Simulation summary

Compound & Space group & Theory & Volume [A^3/atom] & observed \\
\hline
orthorhombic Sr$_{3}$In & Pnma, #62 & r²SCAN & 45.0 & - \\
monoclinic K$_{4}$CuCl$_{5}$ & C2/m, #12 & r²SCAN & 30.4 & - \\
orthorhombic Ca$_{9}$In$_{2}$O$_{12}$ & Cmcm, #63 & r²SCAN & 13.5 & - \\
CdCl2 & R-3m & r2SCAN+rVV10 & 24.7 & volume 24.94 Å³/atom (diffraction) \\